DFT results

formula & space group & system & theory & remark & result & measured \\
\hline
TaMoN & P4/nmm & (100) surface, 7.7 Å film & r2SCAN & - & average DOS within approximately ±0.2 eV of the Fermi level 0.612 states/eV per atom & - \\
cubic Ti-Ta-Ru compound TiTaRu2(110) surface & Fm-3m, #225 & 8.8 Å film & SevenNet-l3i5 (machine-learned potential) & - & surface energy γ 1.61 J/m2 & - \\
MnP-type nickel monosilicide(100) surface & - & 13.0 Å film & PBE & - & average DOS within approximately ±0.2 eV of the Fermi level 0.455 states/eV per atom & - \\
K4CuAlF8 & C2/m & O substituting for F (site 5 of 5), 12.5% O & PBE+U & doubtful & cell spin magnetic moment 0.999 μ_B; largest atomic spin magnetic moment 0.798 μ_B & - \\
trigonal TiSi3C4 & P3m1, #156 & - & HSE06 & - & computed minimum direct energy gap 2.175 eV & - \\
Sr & - & (10-10) film, about 7 Å thick, with La for the outermost Sr & LDA & - & average DOS within approximately ±0.2 eV of the Fermi level 2.644 states/eV per atom & - \\
orthorhombic ordered TiSi0.5Ge0.5 & Pmmm, #47 & - & PBE & - & lattice constant a 3.670 Å; b-axis length 3.781 Å; cell length c 4.457 Å; volumetric mass density 5.275 g/cc; average nearest-neighbor distance ⟨dNN⟩ 2.634 Å; average distance from Ti to its 12 nearest neighbors 2.815 Å & - \\
MnCoNi2 & Pmmm & - & PBE & - & mean atomic volume 11.5 Å^3/atom & - \\
orthorhombic ordered Ta0.5Nb0.5P & Imm2, #44 & neutral vacancy on the Nb sublattice (V(Nb)), 36-atom cell, from the pure elements & PBE & doubtful & defect formation energy 4.49 eV & - \\
pyrochlore lanthanum dititanate & Fd-3m, #227 & Nb-on-Ti substitution (Nb(Ti)), 1 in 8 & r2SCAN & - & substitution energy 1.62 eV & - \\
orthorhombic Nb2CN & Pmmn, #59 & neutral interstitial C (C(i)), 32-atom cell & PBEsol & - & maximum atomic displacement in the host lattice 0.430 Å & - \\
rhombohedral ordered Cs0.25K0.75Cl & R-3m, #166 & - & PBE & - & c13 12.03 GPa; c33 24.13 GPa; c44 11.69 GPa; VRH Poisson's ratio 0.275; isotropic aggregate VP 3.397 km/s; speed of sound (shear waves, polycrystal) 1.893 km/s & - \\
tetragonal PZT 50/50 (Pb2ZrTiO6) & I4mm, #107 & - & PBEsol & doubtful: the cell and its end members may not have kept one structure & E_mix (ref. PbTiO3 and PbZrO3, both P4mm) 4.032 meV per atom & - \\
monoclinic Na3Li3CdBr8 (sodium lithium cadmium bromide) & C2/m, #12 & - & PBEsol & - & average ε∞ 3.349 & - \\
cubic Ni-In compound Ni3In(111) surface & Pm-3m, #221 & 4.3 Å film & PBE & - & vacuum work function 4.55 eV & - \\
orthorhombic Cs2SnCl3I3 & Fmm2, #42 & - & LDA & - & electron effective mass 0.39 m_e & - \\
rhombohedral InScZnO4 (indium scandium zinc oxide) & R3m, #160 & - & PBEsol & - & Debye temperature ΘD from the average sound velocity 449.6 K & - \\
titanium nitride (TiN) & - & (001) surface plane, 14.9 Å film & PBE & - & average nearest-neighbor distance ⟨dNN⟩ 2.090 Å; geometric slab thickness excluding atomic radii 12.87 Å; minimum interatomic distance 2.002 Å & - \\
Cu3Au-type HfIr3 & - & Zr-on-Hf substitution (Zr(Hf)), 1 in 8 & PET-OMat-S (machine-learned potential) & - & substitution energy 0.22 eV & - \\
cubic PdSbSe(001) surface & P2_13, #198 & 9.5 Å film & PBEsol & - & average nearest-neighbor distance ⟨dNN⟩ 2.561 Å; geometric slab thickness excluding atomic radii 7.815 Å; minimum interatomic distance 2.519 Å & - \\
trigonal platinum disulfide (PtS2) & P-3m1, #164 & nanosheet, 3 layers & HSE03 & - & electron affinity χ 4.83 eV & - \\
monoclinic ScAl2In3N6 (scandium aluminum indium nitride) & Cm, #8 & - & PBE & doubtful: it includes the strain energy of another functional's geometry & E_mix (ref. ScInN2 and AlInN2, both R3m) -4.117 meV per atom & - \\
RbNbO3 & P4mm & neutral Rb vacancy, 30-atom cell, from the pure elements & PBE & - & defect formation energy 3.61 eV & - \\
trigonal GaAl2As3 (gallium aluminum arsenide) & P3m1, #156 & - & HSE06@PBE & - & computed maximum gap around the Fermi energy 1.661 eV; computed ε(lowest unoccupied) − ε(highest occupied) 1.661 eV & - \\
AgPS3 & C2/m & (010) surface, 13.5 Å film & HSE06@PBE & - & computed minimum direct energy gap 2.780 eV & - \\
HT-clinoenstatite magnesium metasilicate & - & - & r2SCAN & - & mean atomic volume 10.7 Å^3/atom & MgSiO3 (Pbca): volume 10.42 Å³/atom (diffraction) \\
tetragonal La-Cu-In compound La2Cu2In(101) surface & P4/mbm, #127 & 7.1 Å film & PBE & - & vacuum work function 2.87 eV & - \\
rhombohedral Ga3Al2NP4(11-20) surface & R3m, #160 & 7.5 Å film & PBEsol & - & computed E_gap 1.46 eV & - \\
rhombohedral CdHgSeTe & R3m, #160 & In-on-Cd substitution (In(Cd)), 1 in 7 & PET-OMat-S (machine-learned potential) & - & substitution energy 0.30 eV & - \\
ε-iron monosilicide(001) surface & - & 4.4 Å film & r2SCAN & doubtful & vacuum work function 4.69 eV & - \\
gallium nitride (GaN) & - & (10-10) surface plane, 8.3 Å film & HSE06@PBE & - & ionisation energy 6.52 eV & GaN (P63mc): ionisation energy 7.5 eV (p-type; sum of electron affinity and band gap) \\
cotunnite-type thorium disulfide & - & Sb-on-S substitution (Sb(S)) (12-fold site), 1 in 16 & r2SCAN & - & lattice constant a 7.298 Å; b-axis length 4.352 Å; cell length c 8.831 Å; mean distance between the dopant and its 12 nearest neighbours 3.323 Å; ΔV/V (per-atom volumes) 3.233 % & - \\